demicheleite-(Br) (BiSBr), +1.2% biaxial strain parallel to (010) by r2SCAN+D3(BJ) -> elastic strain energy 0.828 meV per atom, mean in-plane stress (negative in compression) 0.447 GPa
In$_{4}$NP$_{2}$As (Pm) by PET-OMAD-S (machine-learned potential) (remark: without LO-TO splitting) -> ω$_{max}$(Γ) 480 cm^-1
Cu$_{4}$Au$_{3}$Rh (I4/mmm) by MACE-MPA-0 (machine-learned potential) -> formation energy from the elements -0.01 eV/atom
Ag$_{2}$CuFr$_{3}$P$_{2}$ (C2/m) by DFT-PBEsol -> lowest optical-branch frequency at the BZ center (negative for an imaginary mode) 33.74 cm^-1
Au$_{2}$PbGeO$_{4}$ (I222) by DFT-r2SCAN -> average volume per atom 16.5 A^3/atom
InB6N4As3 (Imm2), -1.6% biaxial strain in the (010) plane by MS1 -> DOS within ~0.4 eV of E$_{F}$ 0.054 states/eV per atom
In$_{3}$Cu$_{2}$Y$_{3}$ (P$\bar{6}$2m) by HISS -> average volume per atom 23.1 A^3/atom
Ru$_{2}$W$_{2}$NbTa$_{3}$ (Pmm2) by optB88-vdW (remark: doubtful: it includes the strain energy of another functional's geometry) -> formation energy from the elements -0.25 eV/atom
Bi$_{2}$RaO$_{6}$ (P$\bar{3}$1m) by MS-PBEl -> average volume per atom 18.7 A^3/atom
Ga$_{3}$Al$_{5}$Rh$_{8}$ (P1), P1 atomic arrangement with 50% mixed pairs by DFT-r2SCAN -> average volume per atom 13.8 A^3/atom
Bi$_{2}$VZr$_{3}$Ta$_{3}$ (P$\bar{6}$2m) by DFT (LDA) -> DOS within ~0.2 eV of E$_{F}$ 0.980 states/eV per atom
Al$_{2}$ZnS$_{4}$ (P$\bar{3}$m1) by B1WC -> theoretical min. direct gap 2.067 eV
CdZn$_{2}$Au$_{8}$ (C2/m) by MACE-MPA-0 (machine-learned potential) -> Hill shear modulus 18.71 GPa, Hill Young's modulus E$_{H}$ 53.16 GPa, Voigt-Reuss-Hill Poisson ratio ν$_{VRH}$ 0.421, longitudinal wave velocity of the polycrystalline aggregate 2.972 km/s, shear sound speed (polycrystalline) 1.099 km/s, elastic-constant Debye temperature T$_{D}$ 142.5 K
Zr$_{3}$NO (R$\bar{3}$), +1.12% [1$\bar{1}$00]/[0001] shear strain by DFT-PBEsol -> theoretical band gap 0.00 eV
NiCu6 (C2/m), +1.5% uniaxial strain along [010] by SevenNet-l3i5 (machine-learned potential) -> average volume per atom 11.7 A^3/atom
BaSnCl4 (P4/mmm) by DFT (LDA) -> average volume per atom 27.5 A^3/atom
Mg$_{3}$Ir$_{4}$Si (I4/mmm) by r2SCAN+SOC -> DOS within ~0.2 eV of E$_{F}$ 0.341 states/eV per atom
Zn$_{3}$MgTe$_{4}$ (P$\bar{4}$m2) by vdW-DF-cx -> elastic-constant Debye temperature T$_{D}$ 193.8 K
Au$_{2}$GdSi$_{2}$ (P4/nmm) by PBEsol+U -> DOS within ~0.2 eV of E$_{F}$ 0.286 states/eV per atom, spin polarization P close to the Fermi level -0.45 %, maximum spin magnetic moment on a single atom 6.919 Bohr magnetons
Al$_{3}$Ta$_{2}$ (Cmcm), at 10 GPa by DFT-r2SCAN -> theoretical band gap 0.00 eV
1T-TiTe$_{2}$, ε_[11$\bar{2}$0] = +1%, uniaxial by TASK -> theoretical band gap 0.00 eV; vs observed: unstrained TiTe2 (P-3m1): band gap = 0 eV (metallic, no gap)
RbLiCuSe2 (I-4m2) by DFT-PBEsol -> bulk modulus K 31 GPa
Ti3AlN (Pm-3m), -1.5% biaxial strain in the (111) plane by DFT-r2SCAN -> average volume per atom 13.8 A^3/atom
chalcopyrite CuGaS2 (I-42d) by DFT-PBEsol -> formation energy from the elements -0.62 eV/atom